Calculated properties

K2TeBr4I2 (C2/m), -3% biaxial strain in the (010) plane, other dimensions held; PET-MAD-S 1.6+D3(BJ) (machine-learned potential); total energy per atom referenced to zero strain: 7.661 meV atom⁻¹; average in-plane stress (σxx + σyy)/2 (tensile > 0): -1.270 GPa
WTi2Al3 (Amm2); r2SCAN meta-GGA; lattice parameter along the a axis: 4.023 Å; unit cell dimension b: 3.756 Å; c-axis length: 12.41 Å; density ρ: 6.382 g cm⁻³; avg. NN distance rNN: 2.750 Å; smallest first-neighbour distance of tungsten: 2.746 Å
C5H9NO6S (P-1), +3% uniaxial strain along [001]; r²SCAN+D3(BJ); atomic volume: 9.6 Å3/atom; vs experiment: unstrained C5H9NO6S (P-1): volume = 10.08 Å³/atom (295 K, diffraction)
TaSSe, isolated sheet, uniaxially strained by +1% along a shortest lattice vector; r2SCAN meta-GGA (remark: without LO-TO splitting); highest phonon wavenumber at q = 0 (without LO–TO splitting): 364 1/cm
K2Li2RhO4 (C2/m); DFT (PBEsol); net magnetic moment μ: 0.11 μB/atom
CrPd (P4/mmm); SOGGA; atomic volume: 13.2 Å3/atom
C5FeS5 (C2/c); HSE06 hybrid DFT (remark: doubtful: it includes the strain energy of another functional's geometry); formation energy: 0.83 eV/atom
indium(I) bromide (Cmcm); AM05 (remark: without LO-TO splitting); highest phonon wavenumber at q = 0 (without LO–TO splitting): 92 1/cm